At the GFN1-xTB (tight binding) level, BN in F-43m (-1.5% biaxial strain in the (111) plane) shows a mean atomic volume of 5.7 A^3/atom. Measurements on unstrained BN (F-43m) find a volume of 5.91 Å³/atom (diffraction).
At the GGA-PBEsol level, Al2YLaO6 in P4/mmm (uniaxial [001] strain of +0.8%) shows a mean atomic volume of 10.4 A^3/atom.
At the GGA-PBE level, InGaAl2N4 in Cm (-1.6% biaxial strain in the (001) plane) shows a mean atomic volume of 11.9 A^3/atom.
At the r²SCAN level, TiPbS3 in Pm-3m (pressurized to 1.5 GPa) shows a mean atomic volume of 21.2 A^3/atom.
At the GGA-PBE level, TaLa2AsO8 in Cm (-1% (001) biaxial strain) shows a mean atomic volume of 13.2 A^3/atom.
At the MACE-MPA-0 (machine-learned potential) level, ordered GaP0.5As0.5 in Pmn21 (-1% (001) biaxial strain) shows a mean atomic volume of 21.9 A^3/atom.
At the MACE-MPA-0 (machine-learned potential) level, In3Na in Pm-3m shows a mean atomic volume of 26.2 A^3/atom.
According to SevenNet-l3i5 (machine-learned potential), NbPb2ScO6 in Pmm2 (-3% (010) biaxial strain) has a mean atomic volume of 13.8 A^3/atom.
According to optB88-vdW, hexagonal MgCsCl3 in P63/mmc (-1.5% (0001) biaxial strain) has a mean atomic volume of 26.8 A^3/atom.
At the SCAN level, bcc Zr shows a mean atomic volume of 22.7 A^3/atom. Measurements on it find a volume of 23.72 Å³/atom (diffraction).
At the PET-OMAD-S (machine-learned potential) level, ZrO2 in P42/nmc (pressurized to 1.5 GPa) shows a mean atomic volume of 11.0 A^3/atom. Experimentally, ZrO2 (P42/nmc) at ambient pressure has a volume of 11.16 Å³/atom (diffraction).
At the r²SCAN+D3(BJ) level, Y2Bi2SbCl in P3m1 shows a mean atomic volume of 31.9 A^3/atom.
According to GGA-PBEsol, PdNi2 in P-6m2 has a mean atomic volume of 12.0 A^3/atom.
According to PBE+D3(BJ), ordered BeI1.25Br0.75 in P1 (pressurized to 1 GPa) has a mean atomic volume of 28.6 A^3/atom.
At the r²SCAN level, Ni3Ru3Sc2C2 in P-4m2 (-2% (001) biaxial strain) shows a mean atomic volume of 12.1 A^3/atom.
At the GGA-PBEsol level, WHfN2 in P-6m2 (pressurized to 7.5 GPa) shows a mean atomic volume of 10.4 A^3/atom.
At the DFT-LDA level, trigonal Te (uniaxial [0001] strain of +3.6%) shows a mean atomic volume of 31.5 A^3/atom. As measured, unstrained Te (P3121) has a volume of 34.00 Å³/atom (diffraction).
According to r²SCAN, SnAgLi2 in F-43m has a mean atomic volume of 17.5 A^3/atom. Experimentally, it has a volume of 17.58 Å³/atom (diffraction).
At the MACE-MPA-0+D3(BJ) (machine-learned potential) level, 1T-SnSSe shows a mean atomic volume of 24.0 A^3/atom.
At the DFT-LDA level, PtNbS4 in P2/m shows a mean atomic volume of 18.0 A^3/atom.
At the PET-OMat-S (machine-learned potential) level, orthorhombic RuSrO3 (-2.4% (100) biaxial strain) shows a mean atomic volume of 12.2 A^3/atom. In the lab, unstrained RuSrO3 (Pnma) shows a volume of 12.08 Å³/atom (diffraction).
According to r²SCAN+rVV10, HfSeS in P-3m1 has a mean atomic volume of 23.8 A^3/atom.
According to MACE-MPA-0+D3(BJ) (machine-learned potential), YAlO3 in R3m has a mean atomic volume of 12.2 A^3/atom. In experiments on YAlO3 (P63/mmc), the volume is 12.34 Å³/atom (diffraction).
According to GGA-PBEsol, FePd in R-3m (spins alternating (11-20) planes) has a mean atomic volume of 13.2 A^3/atom.
According to GGA-PBEsol, ordered Ge1.5Si1.5N4 in P-6 (+2.4% (0001) biaxial strain) has a mean atomic volume of 11.8 A^3/atom.
According to GGA-PBE, α-cristobalite SiO2 (+2.4% (001) biaxial strain) has a mean atomic volume of 16.2 A^3/atom. Experimentally, unstrained SiO2 (P41212) has a volume of 14.27 Å³/atom (296 K, diffraction).
At the GGA-PBEsol level, NbAs in I41md shows a mean atomic volume of 17.1 A^3/atom. Measurements on it find a volume of 17.39 Å³/atom (diffraction).
According to PET-MAD-S 1.6 (machine-learned potential), ordered W0.6Mo0.4N in P-6m2 has a mean atomic volume of 10.1 A^3/atom.
According to MACE-MPA-0 (machine-learned potential), Ti2BaCaO6 in Pmm2 (remark: doubtful: it relaxed to a cell whose proportions differ from the given one's by over 8%) has a mean atomic volume of 13.2 A^3/atom.
According to r²SCAN, CsCl-type InTe has a mean atomic volume of 28.7 A^3/atom. In the lab, InTe (Fm-3m) shows a volume of 29.22 Å³/atom (diffraction).
According to PET-OMat-S (machine-learned potential), HfZrMo2Si2 in Pmc21 (+1.6% biaxial strain in the (001) plane) has a mean atomic volume of 17.1 A^3/atom.
According to PBE+D3(BJ), MoNbS3Se in P3m1 has a mean atomic volume of 18.6 A^3/atom.